Simulation summary

In the lab, CuAlO2 (R-3m) shows an electronic permittivity of 5.1 (single crystal, in the basal plane, fit to refractive-index dispersion from interference fringes). DFT-LDA predicts that 3R-CuAlO2 has a min. optical phonon freq. at Γ (imag. as negative) of 155.8 cm⁻¹, a mean high-frequency relative permittivity of 5.599, a long-wavelength refractive index n∞ averaged over polarisation directions of 2.366 and a ne − no of -0.355.
GGA-PBEsol gives a 2D slab of Sr2FeO2I2 a net magnetic moment μ of 0.51 Bohr magnetons per atom.
GGA-PBE gives Sr2SnPbO6 [Fm-3m, #225] an E_f of -1.83 eV per atom.
GGA-PBEsol gives CaAgO2 [Cmme, #67] a cell parameter a of 6.823 Å, a unit-cell edge length b of 9.044 Å, a c-axis length of 3.393 Å, a density of 5.709 g/cm3, a nearest-neighbor distance averaged over all atoms of 2.190 Å and a shortest Ag–neighbor distance in the first coordination shell of 2.093 Å.
GGA-PBE gives YAl2N3 [Cm] a mean Y-site bond distance (CN = 4) of 2.221 Å.
In experiments on unstrained LaAlO3 (R-3c), the band gap is 5.6 eV (single crystal, optical measurement). GW (G₀W₀@PBE) predicts that cubic LaAlO3 [Pm-3m, #221] (under uniaxial strain of +3% in the [110] direction) has a calculated bandgap of 4.38 eV.
r2SCAN+D3(BJ) gives ZrNCl [R-3m, #166] (-4.5% (0001) biaxial strain, out-of-plane dimension fixed) a nearest-neighbor distance averaged over all atoms of 2.270 Å, a shortest N–neighbor distance in the first coordination shell of 2.053 Å and a longest N bond length in the first coordination shell of 2.246 Å.
GGA-PBEsol predicts that Ge3TiO8 [C2/m, #12] has a calculated direct band gap of 1.886 eV.